Simulation summary

| Crystal | Symmetry | System | Functional | Remark | Result | expt. |
|---|---|---|---|---|---|---|
| Br2 H6 S1 Se1 | R3m | - | r2SCAN+D3(BJ) | doubtful: it relaxed to a cell whose proportions differ from the given one's by over 8% | hole conductivity effective mass (directional harmonic mean) 0.811 m₀ | - |
| ordered Mg₀.₁₂₅Zn₀.₈₇₅O | P3m1 | - | DFT-r2SCAN | - | hole conductivity effective mass (directional harmonic mean) 0.680 m₀ | - |
| ordered Al₀.₇₅Ga₀.₂₅O | C2 | +2% biaxial strain in the (001) plane | DFT-r2SCAN | doubtful | hole conductivity effective mass (directional harmonic mean) 1.358 m₀ | - |
| Ca3 Cu1 N2 O1 | P4/mmm | +3% uniaxial strain along [001], other dimensions held | DFT-HSE06 | - | density of electronic states g(E) within roughly 0.2 eV on either side of the Fermi level 0.385 states/eV per atom; ΔE vs. the undeformed cell 8.807 meV/atom; tension-positive uniaxial stress 5.917 GPa | - |
| C1 Lu2 N2 O2 | P6₃/mmc | - | DFT-r2SCAN | - | electron band mass 0.62 m₀ | - |
| Co1 Cu1 Pd1 | Imm2 | - | MACE-MPA-0 (machine-learned potential) | - | incompressibility 153 GPa | - |
| Fe1 Mn1 O7 Sr3 | Cmmm | - | HSE12s | - | theoretical bandgap 0.0 eV | - |
| Co4 Ga3 Zn1 | P4/mmm | - | PET-OMat-S (machine-learned potential) | - | C44 109.2 GPa; polycrystalline Poisson's ratio ν (Hill average) 0.301; speed of sound (longitudinal, polycrystalline) 5.557 km s⁻¹; aggregate shear-wave velocity VS 2.966 km s⁻¹; ΘD (elastic) 431.7 K | - |
| rock-salt gallium(III) phosphide | - | - | DFT-PBEsol | - | incompressibility 99 GPa | GaP (F-43m): bulk modulus = 89.8 GPa (adiabatic, ultrasonic) |
| Zr2MoGe2 | P4/mbm | - | DFT-PBEsol | - | heat of formation -0.7 eV per atom | - |
| LiCl | Pm-3m | - | DFT-PBEsol | - | ε∞ (isotropic average) 3.221; polarization-averaged long-wavelength refractive index 1.795; birefringence Δn (ne − no) 0.000 | LiCl (Fm-3m): refractive index = 1.662 (at 589.3 nm, immersion method); LiCl (rocksalt, Fm-3m): electronic permittivity = 2.7 (long-wavelength electronic) |
| Ni4 Pd1 Ti1 | F4̄3m | +2.4% uniaxial strain along [001] | HSEsol | - | theoretical bandgap 0.0 eV | - |
| Cu1 Mg4 Pd3 | Pmmm | - | DFT-r2SCAN | - | volume 16 Å³/atom | - |
| IrRhNi2Al4 | R-3m | - | PET-OMat-S (machine-learned potential) | - | volume 13 Å³/atom | - |
| O6 Sr2 Ta1 Zr1 | Fm3̄m | on the lattice of Ba2ZrTaO6 | DFT-r2SCAN | - | density of electronic states g(E) within roughly 0.2 eV on either side of the Fermi level 0.209 states/eV per atom; Voigt–Reuss–Hill shear modulus 77.56 GPa; Hill-averaged Young's modulus 198.3 GPa; C11 305.5 GPa; C12 71.03 GPa; C44 58.48 GPa | - |
| Ag3 Au3 O4 | R3̄m | +1.2% uniaxial strain along [0001] | DFT-PBEsol | - | density of electronic states g(E) within roughly 0.2 eV on either side of the Fermi level 0.703 states/eV per atom; ΔE vs. the undeformed cell 0.322 meV/atom; tension-positive uniaxial stress 0.672 GPa | - |
| H1 I1 Mn1 O1 | Cmc2₁ | - | DFT-PBEsol | - | volume 16 Å³/atom | - |
| Au1 Ca1 Fe1 Si2 | I4̄m2 | - | DFT-r2SCAN | not the ground state; doubtful | volume 18 Å³/atom | - |
| Co2 Cu3 Pd2 | Imm2 | - | MACE-MPA-0 (machine-learned potential) | - | volume 13 Å³/atom | - |
| Sc2CS | P-4m2 | - | DFT-HSE06 | doubtful: it includes the strain energy of another functional's geometry | heat of formation -1.1 eV per atom | - |
| Ge1 O4 W1 | P4/mmm | at 3 GPa | DFT-r2SCAN | - | density of electronic states g(E) within roughly 0.2 eV on either side of the Fermi level 0.541 states/eV per atom | - |
| As1 W1 | Cmcm | -1.5% biaxial strain in the (001) plane | DFT-PBEsol | - | density of electronic states g(E) within roughly 0.4 eV on either side of the Fermi level 0.584 states/eV per atom; ΔE vs. the undeformed cell 6.760 meV/atom; average in-plane stress (σxx + σyy)/2 (tensile > 0) -4.365 GPa | - |
| carbon disulphide (CS₂) | Cmce | at 0.5 GPa | DFT (LDA) | doubtful: it relaxed to a cell whose proportions differ from the given one's by over 8% | electron band mass 0.54 m₀ | - |
| RuCo3NiAg3 | P1 | P1 order with 40% unlike pairs | MACE-MPA-0 (machine-learned potential) | - | volume 14 Å³/atom | - |